DFT results

## Li₄Pb₂Si₃O₁₂ in R3̄c
r2SCAN meta-GGA results
D_calc: 4.69 g/cm³
energy above the convex hull of competing phases: 122 meV atom⁻¹
atomization energy per atom: 5.01 eV per atom

## Cs2SrCl4 in I-42d
r²SCAN+rVV10 results
remark: without LO-TO splitting
top zone-centre optical mode: 193 cm⁻¹

## Pb₂OIF in Cmme
r2SCAN meta-GGA results
electron density-of-states effective mass: 0.345 m₀
effective electron mass mn* in the direction of lowest mass: 0.272 m₀
m*e along the heaviest axis: 0.527 m₀
energy separation to the next conduction band at the CBM: 0.22 eV
m*_DOS,h: 5.319 m₀
lowest hole effective mass in any crystal direction: 0.89 m₀

## La₂PBr₂ in P3̄m1
linear response in r²SCAN results
total EPC strength: 0.27

## Ti₆C₃O₄ in R3̄m
r²SCAN+rVV10 results
V/N: 10.3 Å³/atom

## PtCu in P4/mmm
r2SCAN meta-GGA results
formation energy per atom: -0.15 eV per atom

## Ca₁₃Mg₈Te₇O₄₂ in R3
r2SCAN meta-GGA results
static relative permittivity: 28.6

## LiYIn2 in Cmcm
r2SCAN meta-GGA results
ρ(300 K) for 8 nm × 8 nm wire from r2SCAN: 39.9 μΩ cm

## Mg₄ZnTe₅ in I4̄
r²SCAN+rVV10 results
formation energy per atom: -0.92 eV per atom

## Bi₂ZnO₄ in I222
HSE06 hybrid DFT results
calculated band gap: 3.36 eV

## SrCa₄ in P6₃/mmc
r²SCAN+rVV10 results
formation energy per atom: 0.02 eV per atom

## BaW₂P₂ in Amm2
r2SCAN meta-GGA results
D_calc: 7.61 g/cm³
energy above the convex hull of competing phases: 59 meV atom⁻¹
atomization energy per atom: 5.57 eV per atom
density of states at the Fermi energy: 0.39 per eV per atom

## LiFeCr2O6 in R3
r²SCAN+U results
formation energy per atom: -1.93 eV per atom

## Cs₂TlSb₃O₆ in C2
an optimally tuned hybrid (PBE-based) results
tuned short-range Hartree–Fock exchange fraction: 21.4 %
quadratic spread of the Wannier function used to tune the functional: 1.66 Å²

## Ba₂Pt₉B₆ in P6/mmm
r2SCAN meta-GGA results
net magnetization: 0.00 Bohr magnetons per atom

## Na₃NbO₄ in C2/m
r2SCAN meta-GGA results
calculated direct band gap: 2.76 eV

## InSn₂I₅ in I4/mcm
HSE06 hybrid DFT results
calculated band gap: 1.83 eV

## Ca₂ZnTe in Fm3̄m
r²SCAN+rVV10, from the optical spectrum results
Drude plasma frequency: 5.65 eV

## BaLa₂Sn₃O₁₀ in P4/mmm
a calculation of effective masses (r²SCAN on HSE06's structure, without spin-orbit coupling) results
lowest hole effective mass in any crystal direction: 3.71 m₀
maximum eigenvalue of the hole effective-mass tensor: 4.72 m₀
splitting between the top two valence bands at the VBM: 0.13 eV
smallest vertical gap to the next band up among states near the conduction band edge: 0.91 eV
minimum VB1–VB2 splitting over states near the VBM: 0.00 eV

## NaBa₂WO₅(OH) in Cm
r2SCAN meta-GGA results
formation energy per atom: -2.56 eV per atom

## Na2SiO3 in Cmc21
HSE06, on the structure from r²SCAN+rVV10 results
ε∞ (HSE06): 2.28

## orthorhombic LaTaO₄, start: r²SCAN
GW (G0W0 from r²SCAN) results
calculated band gap: 5.36 eV

## Cs₂Au₂Cl₅ in Cmmm
r²SCAN, from the Fermi surface results
mean plasma frequency: 2.07 eV

## ZnMo₃S₄ in P1
r2SCAN meta-GGA results
formation energy per atom: -0.78 eV per atom

## cotunnite-type CaF₂
r²SCAN, harmonic results
r2SCAN-calculated lowest optical vibrational frequency at Γ (minus sign for imaginary modes): 89 cm⁻¹
ω_max(Γ) (r2SCAN, no LO-TO splitting): 426 cm⁻¹
softest cell-doubling zone-boundary phonon in r2SCAN (imaginary frequencies given as negative): 54 cm⁻¹
frequency of the most unstable phonon mode from r2SCAN (negative, or 0 if all modes are stable): 0 cm⁻¹
highest lattice vibrational frequency from the r2SCAN meta-GGA: 510 cm⁻¹
r2SCAN phonon frequency averaged over all modes: 256 cm⁻¹
observed: CaF2 (fluorite, Fm-3m): highest zone-centre phonon = 323 cm⁻¹ (single crystal, 300 K, Raman spectroscopy)

## Ba₂PdTiO₆ in Fm3̄m
a calculation of effective masses (r²SCAN on HSE06's structure, without spin-orbit coupling) results
lowest hole effective mass in any crystal direction: 3.719 m₀
maximum eigenvalue of the hole effective-mass tensor: 3.719 m₀
splitting between the top two valence bands at the VBM: 0.00 eV

## ScCuSn in P63mc, compare: structure
DFT-LDA results
calculated Eg (LDA): 0.00 eV

## NaPb₆Sn in P4/mmm
anisotropic Eliashberg theory in PBEsol results
critical temperature within the anisotropic Migdal–Eliashberg formalism: 3.5 K

## KSnSb in P3m1
r²SCAN+rVV10 results
CBM effective mass: 0.23 m₀

## CaGa₂I₄ in Cmmm
r²SCAN+rVV10 results
formation energy per atom: -0.94 eV per atom

## Li₂Cu₂TiS₄ in I4̄2m
HSE06 hybrid DFT results
formation energy per atom: -1.15 eV per atom

## Sb₃AsO₆ in P1̄
r2SCAN meta-GGA results
net magnetization: 0.00 Bohr magnetons per atom